First-principles data

Task: estimate the r²SCAN result for Sb incorporated on the Ge sublattice in cubic Ge1 Hf1 Ru2 (#225) (site fraction 1/8).
Answer: lattice constant a 6.242 Å, mean distance from the doped site to its 8 nearest neighbours 2.728 Å and change in volume per atom 1.289 %

Q: What does GGA-PBEsol give for Na substituting for Y in YB6 (Pm-3m) (1 in 8)?
A: The lattice constant a is 4.083 Å, the mean distance from the doped site to its 24 nearest neighbours is 3.004 Å and the change in volume per atom is 0.542 %.

Q: What does r²SCAN give for Zn substituting for Pt in Sr2PtPd3 (R-3m) (1 in 4)?
A: The lattice constant a is 5.591 Å, the lattice constant c is 13.41 Å, the mean distance from the doped site to its 6 nearest neighbours is 2.683 Å and the change in volume per atom is 0.260 %.

Q: What does r²SCAN give for Te incorporated on the S sublattice (site 1 of 3) in orthorhombic Cu$_2$ZnSnS$_4$ (CZTS) (#31) (site fraction 1/16)?
A: The lattice constant a is 7.655 Å, the lattice constant b is 6.678 Å, the lattice constant c is 6.357 Å, the mean distance from the doped site to its 4 nearest neighbours is 2.600 Å and the change in volume per atom is 2.432 %.

Task: estimate the r²SCAN result for rhombohedral Ca1 Sb15 Te12 (#160).
Answer: lattice constant a 8.624 Å and lattice constant c 43.34 Å

Task: estimate the HSE result for melilite-type Be$_2$Y$_2$SiO$_7$.
Answer: lattice constant a 7.273 Å, lattice constant c 4.750 Å, density 4.440 g/cm³, mean distance to the nearest neighbour 1.706 Å and shortest distance between two atoms 1.560 Å
When Be2Y2SiO7 (P-421m) is measured, a = 7.283, c = 4.755 Å (X-ray diffraction) and the density is 4280 kg/m³.

Q: What does r²SCAN give for Be incorporated on the Al sublattice (site 1 of 4) in monoclinic Al4 As4 Ga1 N1 (#8) (8.33% Be doping)?
A: The lattice constant a is 12.68 Å, the lattice constant b is 3.733 Å, the lattice constant c is 9.399 Å, the mean distance from the doped site to its 4 nearest neighbours is 2.256 Å and the change in volume per atom is -1.996 %.

Task: estimate the r²SCAN result for Sn substituting for Si (site 5 of 5) in HfCo2NiSi5 (P3m1) (1 in 20).
Answer: lattice constant a 3.887 Å, lattice constant c 9.706 Å, mean distance from the doped site to its 4 nearest neighbours 2.478 Å and change in volume per atom 2.014 %

Q: What does HSE give for As incorporated on the S sublattice (site 2 of 2) in rhombohedral In1 S6 Sc3 (#146) (site fraction 1/24)?
A: The lattice constant a is 6.507 Å, the lattice constant c is 17.58 Å, the mean distance from the doped site to its 4 nearest neighbours is 2.713 Å and the change in volume per atom is 0.831 %.

Task: estimate the r²SCAN result for trigonal Rh1 Ru1 (#164).
Answer: lattice constant a 2.707 Å, lattice constant c 8.589 Å, density 12.43 g/cm³, mean distance to the nearest neighbour 2.621 Å and shortest distance between two atoms 2.589 Å

Q: What does HSE give for tetragonal Ag1 Cs1 O1 (#139)?
A: The lattice constant a is 10.36 Å, the lattice constant c is 6.223 Å, the density is 5.109 g/cm³, the mean distance to the nearest neighbour is 2.372 Å and the mean distance from Ag to its 2 nearest neighbours is 2.054 Å.
Experiment gives it a = 10.243, c = 6.168 Å (diffraction). Experiment gives Ag1 Cs1 O1 (KAgO type, I-4) a density of 5.1 g/cm³ (directly measured density).

Task: estimate the r²SCAN result for orthorhombic Al1 Pd2 (#62).
Answer: lattice constant a 5.412 Å, lattice constant b 4.087 Å and lattice constant c 7.776 Å

Q: What does HSE06+D3 give for GaGeSe (R-3m)?
A: The lattice constant a is 3.873 Å, the lattice constant c is 33.99 Å, the density is 4.995 g/cm³, the mean distance to the nearest neighbour is 2.440 Å and the mean spacing of the layers is 11.33 Å.

Q: What does r²SCAN give for Sb incorporated on the Sn sublattice in tetragonal Pd9 Pt1 Sn2 (#123) (site fraction 1/8)?
A: The lattice constant a is 3.999 Å, the lattice constant c is 11.76 Å, the mean distance from the doped site to its 12 nearest neighbours is 2.817 Å and the change in volume per atom is 0.098 %.

Q: What does r²SCAN give for Zn substituting for Ga (site 3 of 3) in Ga3AlAs4 (P21) (1 in 12)?
A: The lattice constant a is 6.956 Å, the lattice constant b is 6.948 Å, the lattice constant c is 6.952 Å, the mean distance from the doped site to its 4 nearest neighbours is 2.482 Å and the change in volume per atom is -0.502 %.

Task: estimate the rVV10 result for Bi incorporated on the Se sublattice (site 1 of 4) in hexagonal VSe$_2$ (vanadium diselenide) (#187) (site fraction 1/24).
Answer: lattice constant a 3.411 Å, lattice constant c 25.08 Å, mean distance from the doped site to its 3 nearest neighbours 2.946 Å and change in volume per atom 0.952 %

Task: estimate the r²SCAN result for monoclinic Pd4 Y1 Zn8 (#12).
Answer: lattice constant a 10.23 Å, lattice constant b 8.675 Å and lattice constant c 5.417 Å

Task: estimate the GGA-PBEsol result for monoclinic Ge7 S1 Se5 Te1 (#8).
Answer: lattice constant a 6.814 Å, lattice constant b 3.934 Å and lattice constant c 23.22 Å

Task: estimate the r²SCAN result for Sr3PtIn3Sn2 (P-62m).
Answer: lattice constant a 7.819 Å, lattice constant c 4.728 Å, density 6.898 g/cm³, mean distance to the nearest neighbour 3.059 Å and mean distance from In to its 6 nearest neighbours 3.055 Å

Task: estimate the r²SCAN result for SrAgO2 (C2/m).
Answer: lattice constant a 7.231 Å, lattice constant b 9.510 Å, lattice constant c 3.587 Å, density 6.127 g/cm³, mean distance to the nearest neighbour 2.172 Å and β of the conventional cell 90.76 °

Q: What does r²SCAN give for cubic Bi1 Ir1 Ti6 (#200)?
A: The lattice constant a is 5.134 Å.

Task: estimate the HSE result for In incorporated on the Pb sublattice in orthorhombic Ba1 O6 Pb1 Ti2 (#38) (site fraction 1/4).
Answer: lattice constant a 3.856 Å, lattice constant b 7.723 Å, lattice constant c 9.109 Å, mean distance from the doped site to its 8 nearest neighbours 2.612 Å and change in volume per atom 1.187 %

Task: estimate the r2SCAN+D3(BJ) result for Ag incorporated on the In sublattice (site 1 of 2) in epsilon-indium monoselenide (#187) (site fraction 1/16).
Answer: lattice constant a 4.060 Å, lattice constant c 16.39 Å, mean distance from the doped site to its 4 nearest neighbours 2.600 Å and change in volume per atom -1.107 %

Q: What does r²SCAN give for orthorhombic ScSe (scandium monoselenide) (#63)?
A: The lattice constant a is 3.828 Å, the lattice constant b is 6.624 Å, the lattice constant c is 12.92 Å, the density is 5.026 g/cm³, the mean distance to the nearest neighbour is 2.707 Å and the mean distance from Se to its 6 nearest neighbours is 2.738 Å.